Calculated properties

Formula  Symmetry  Case  Functional  Remark  Result  measured
hcp Re  P63/mmc  -  DFT (r2SCAN)  -  density of states within about 0.2 eV of the Fermi level 0.802 states/eV per atom; mean Fermi velocity 5.713 10⁵ m/s; melting point 2731 K  melting point 3453 K (ε)
Ca₂O₆TaTi  P4/mmm  -  DFT (PBE)  -  density of states within about 0.2 eV of the Fermi level 0.219 states/eV per atom  -
CoIrNiSi₆  I4mm  P = 6 GPa  DFT (PBE)  -  density of states within about 0.2 eV of the Fermi level 0.284 states/eV per atom  -
Cr₂SbTe  P-6m2  -  r2SCAN+rVV10  -  density of states within about 0.2 eV of the Fermi level 0.287 states/eV per atom; mean Fermi velocity 4.560 10⁵ m/s; spin polarisation near the Fermi level 91.78 %; largest spin moment on one atom 3.654 μB  -
CN₃Nb₂Ta₂  I4/mmm  P = 7.5 GPa  LAK  -  density of states within about 0.2 eV of the Fermi level 0.438 states/eV per atom  -
NbCrGe  P-62m  -  PW91  -  density of states within about 0.2 eV of the Fermi level 0.555 states/eV per atom  -
BiNaY  I4/mmm  -  DFT (PBEsol)  -  density of states within about 0.2 eV of the Fermi level 0.458 states/eV per atom  -
Ag₂AuInPd  R3m  biaxially strained by -3.6% in the (0001) plane  LDA (VWN)  -  density of states within about 0.2 eV of the Fermi level 0.323 states/eV per atom  -
B2NAs  P3m1  on the lattice of B2NP  DFT (r2SCAN)  -  density of states within about 0.2 eV of the Fermi level 0.197 states/eV per atom  -
In₆LaSc  P4/mmm  +3.6% (001) biaxial strain, out-of-plane dimension fixed  DFT (PBE)  doubtful  density of states within about 0.2 eV of the Fermi level 0.511 states/eV per atom  -
FeNi₃Zr₂  R-3m  -  optB88-vdW  -  density of states within about 0.2 eV of the Fermi level 1.151 states/eV per atom; spin polarisation near the Fermi level -32.99 %; largest spin moment on one atom 1.275 μB  -
AgAl₃Cu  Cm  +2.4% strain along [100], no Poisson relaxation  RPBE+D3  -  density of states within about 0.2 eV of the Fermi level 0.332 states/eV per atom  -
CdPbTe₂  R-3m  biaxially strained by -1.5% in the (0001) plane  DFT (PBEsol)  -  density of states within about 0.2 eV of the Fermi level 0.140 states/eV per atom; energy relative to the unstrained cell 3.044 meV/atom; mean in-plane stress, positive in tension -1.023 GPa  -
TaTiNb2Cu4  P4mm  at 4 GPa  LDA (VWN)  -  density of states within about 0.2 eV of the Fermi level 0.782 states/eV per atom  -
Co₂Ni₅  Immm  +2% strain along [100], no Poisson relaxation  DFT (PBEsol)  -  density of states within about 0.2 eV of the Fermi level 1.319 states/eV per atom; spin polarisation near the Fermi level -75.18 %; largest spin moment on one atom 1.661 μB; energy relative to the unstrained cell 5.022 meV/atom; uniaxial stress, positive in tension 7.662 GPa  -
Ge₂IrNiRu₂  P-4m2  -  DFT (PBE)  -  density of states within about 0.2 eV of the Fermi level 1.271 states/eV per atom  -
Mn₂MoRu₄Zr  R-3m  biaxially strained by +1.5% in the (0001) plane  DFT (LDA)  -  density of states within about 0.2 eV of the Fermi level 0.777 states/eV per atom; spin polarisation near the Fermi level 54.53 %; largest spin moment on one atom 3.237 μB  -
Ni2MnFe  P4/mmm  -  PW91  -  density of states within about 0.2 eV of the Fermi level 0.762 states/eV per atom; mean Fermi velocity 3.432 10⁵ m/s; spin polarisation near the Fermi level -38.60 %; largest spin moment on one atom 3.363 μB  -
Cd₂CoO₆Te  Fm-3m  in the CoPb₂TeO₆ lattice  revTPSS  -  density of states within about 0.2 eV of the Fermi level 0.608 states/eV per atom; spin polarisation near the Fermi level -93.78 %; largest spin moment on one atom 2.622 μB  -
MnPt  P4/mmm  -  r2SCAN+rVV10  not the ground state  density of states within about 0.2 eV of the Fermi level 0.233 states/eV per atom; mean Fermi velocity 9.326 10⁵ m/s; spin polarisation near the Fermi level 3.06 %; largest spin moment on one atom 4.101 μB  ordered moment 4.3 μB (powder, for Mn, 295 K, neutron diffraction)
Mo₂N₄NbZr  P2/m  biaxially strained by +1.5% in the (001) plane  DFT (r2SCAN)  -  density of states within about 0.2 eV of the Fermi level 0.331 states/eV per atom; energy relative to the unstrained cell 8.896 meV/atom; mean in-plane stress, positive in tension 8.409 GPa  -
Cr2CoGa  Fm-3m  -  DFT (r2SCAN)  -  density of states within about 0.2 eV of the Fermi level 1.083 states/eV per atom; mean Fermi velocity 2.356 10⁵ m/s; spin polarisation near the Fermi level 60.38 %; largest spin moment on one atom 2.821 μB  -
TlSrHg2  Fm-3m  on the lattice of NaSrHg2  WC  -  density of states within about 0.2 eV of the Fermi level 0.538 states/eV per atom; mean Fermi velocity 8.467 10⁵ m/s  -
B₂CrZr₂  P4/mbm  biaxially strained by +3% in the (001) plane  DFT (PBE)  not the ground state  density of states within about 0.2 eV of the Fermi level 0.690 states/eV per atom; spin polarisation near the Fermi level -48.65 %; largest spin moment on one atom 1.149 μB; energy relative to the unstrained cell 25.23 meV/atom; mean in-plane stress, positive in tension 9.863 GPa  -